| Crystal | Symmetry | Case | expt. | Method | Remark | Result |
|---|---|---|---|---|---|---|
| hcp Pb | P63/mmc | - | a = 3.48, c = 5.59 Å (diffraction); Pb (Fm-3m): density 11.34 g/cm³ (at STP) | DFT-PBE | - | volumetric mass density 10.83 g/cc; mean NN distance 3.542 Å; lattice parameter a 3.542 Å; cell parameter along the c axis 5.849 Å; minimum distance from Pb to any other atom 3.542 Å |
| IrMn | P4/mmm, No. 123 | +3% uniaxial strain along [110] | - | DFT-PBE | - | computed band gap 0.00 eV |
| Ti7V | P-6m2, No. 187 | +2% biaxial strain in the (0001) plane, other dimensions held | - | GFN1-xTB (tight binding) | - | strain energy 18.71 meV per atom; half-trace of the in-plane stress tensor (compression negative) 6.295 GPa |
| NbSiC2 | P63mc | - | - | PET-OMAD-S (machine-learned potential) | - | second-order elastic constant C44 43.20 GPa; ν_VRH 0.326; polycrystalline P-wave velocity 7.741 km s⁻¹; polycrystalline transverse sound velocity 3.935 km s⁻¹; elastic-constant Debye temperature TD 570.5 K |
| ordered AlSb0.5As0.5 | Pmn21, No. 31 | - | - | PBE+D3(BJ) | - | directionally averaged hole effective mass (harmonic mean) 0.338 m_e |
| rock-salt AgCl | - | +2% biaxial strain in the (001) plane | unstrained AgCl (Fm-3m): highest zone-centre phonon 119 cm⁻¹ (25 K, far-infrared reflection) | DFT (LDA) | without LO-TO splitting | maximum zone-center phonon frequency (no LO-TO splitting) 164 cm⁻¹ |
| RuPtPdNi | Pmmm, No. 47 | +4.5% shear strain between [001] and [010] | - | DFT (LDA) | - | density of states N(E) averaged over approximately EF ± 0.2 eV 1.461 states/eV per atom; strain energy 12.62 meV per atom; shearing stress (τ) 6.825 GPa |
| ordered Sc0.5Al0.5N | P4/mmm, No. 123 | +1.6% biaxial strain in the (100) plane | - | r2SCAN+D3(BJ) | - | volume per atom 10.2 Å³/atom |
| NiMo | P-6m2, No. 187 | on the lattice of NiFe | - | r2SCAN+rVV10 | - | density of states N(E) averaged over approximately EF ± 0.2 eV 0.698 states/eV per atom; average band velocity magnitude at EF 6.226 10⁵ m/s; maximum local spin moment 0.000 μ_B |
| FeRh2Pd | P4mm, No. 99 | - | - | DFT-PBE | - | density of states N(E) averaged over approximately EF ± 0.2 eV 1.412 states/eV per atom; average band velocity magnitude at EF 2.736 10⁵ m/s; spin polarisation of the electronic states near the Fermi level -6.36 %; maximum local spin moment 2.968 μ_B; orientationally averaged unscreened plasma frequency 5.338 eV; Drude plasma frequency for light polarized in the basal plane 5.944 eV |
| GdCrB4 | Pbam, No. 55 | - | - | PBE+U | - | formation energy from the elements -0.61 eV atom⁻¹ |
| AuScGa2 | Fm-3m, No. 225 | - | - | MACE-MPA-0 (machine-learned potential) | - | min. optical phonon freq. at Γ (imag. as negative) 37.90 cm⁻¹ |
| B20 AuBe | - | - | - | DFT-PBE | - | density of states N(E) averaged over approximately EF ± 0.2 eV 0.236 states/eV per atom |
| CdTeMoO6 | P-421m, No. 113 | -1.2% biaxial strain in the (001) plane | unstrained CdTeMoO6 (P-421m): volume 14.07 Å³/atom (293 K, diffraction) | PET-OMat-S+D3(BJ) (machine-learned potential) | - | volume per atom 14.0 Å³/atom |
| B2 PtZr | - | - | PtZr (Cmcm): formation enthalpy -190 kJ/mol | MACE-MPA-0 (machine-learned potential) | - | formation energy from the elements -0.92 eV atom⁻¹ |
| AlTaC2 | P3m1, No. 156 | on the lattice of AlVC2 | - | rSCAN | - | density of states N(E) averaged over approximately EF ± 0.2 eV 0.108 states/eV per atom |
| Sr2TiSnO6 | Pmm2, No. 25 | on the lattice of Ba2TiSnO6 | - | GW (G0W0 from PBE) | - | computed band gap 3.27 eV |
| K2NaGaP2 | Ibam, No. 72 | -1.5% uniaxial strain along [010] | - | DFT-PBE | - | strain energy 0.635 meV per atom; axial stress under uniaxial loading (tensile positive) -0.473 GPa |
| BaAl2RuO6 | P21/m, No. 11 | - | - | MACE-MPA-0 (machine-learned potential) | - | volume per atom 15.2 Å³/atom |
| In6P5As | R3, No. 146 | - | - | GFN1-xTB (tight binding) | - | volume per atom 26.9 Å³/atom |
| ordered CdS0.5Se0.5 | R3m, No. 160 | - | - | DFT-PBEsol | - | min. optical phonon freq. at Γ (imag. as negative) 37.36 cm⁻¹ |
| NbSi3C2Ge2 | P3m1, No. 156 | - | - | DFT-PBEsol | - | density of states N(E) averaged over approximately EF ± 0.2 eV 0.375 states/eV per atom |
| MoCTe | Cmc21, No. 36 | - | - | DFT-PBE | doubtful: it includes the strain energy of another functional's geometry | formation energy from the elements 0.50 eV atom⁻¹ |
| cubic CrN | - | - | - | revPBE | not the ground state | net spin moment 1.08 μB/atom |
| ordered Cd0.5Zn0.5S | P3m1, No. 156 | +4.5% biaxial strain in the (11-20) plane, other dimensions held | - | HSE06@PBE | - | computed band gap 1.96 eV |
| CaF2 | P42/mnm | +3.6% biaxial strain in the (001) plane | unstrained CaF2 (Fm-3m): band gap 12.6 eV | GW (G0W0 from PBEsol) | - | computed band gap 10.23 eV |
| LuNbO4 | I41/amd, No. 141 | - | - | DFT-PBEsol | - | min. optical phonon freq. at Γ (imag. as negative) 70.24 cm⁻¹; relative permittivity εr (electronic contribution, averaged over directions) 4.128; mean long-wavelength refractive index 2.032; birefringence Δn (ne − no) 0.158 |
| Fe5Co3Pt2 | P4/mmm, No. 123 | - | - | PET-OMat-S (machine-learned potential) | - | VRH shear modulus G 73.09 GPa; Young's modulus E in the Hill approximation 194.5 GPa; second-order elastic constant C11 265.0 GPa; second-order elastic constant C12 136.7 GPa; second-order elastic constant C13 166.3 GPa; second-order elastic constant C33 255.5 GPa |
| KYSn2O6 | Amm2, No. 38 | - | - | MACE-MPA-0+D3(BJ) (machine-learned potential) | - | min. optical phonon freq. at Γ (imag. as negative) -58.61 cm⁻¹ |
| In2PBi | R3m | -1.6% uniaxial strain along [11-20] | - | PET-MAD-S 1.6 (machine-learned potential) | - | volume per atom 31.4 Å³/atom |
| CoPt2Ni | Pmmm, No. 47 | +3% biaxial strain in the (100) plane | - | PET-OMat-S (machine-learned potential) | - | volume per atom 13.9 Å³/atom |
| WC-type MoP | - | -1% biaxial strain in the (10-10) plane | - | vdW-DF-cx | - | min. optical phonon freq. at Γ (imag. as negative) 418.3 cm⁻¹ |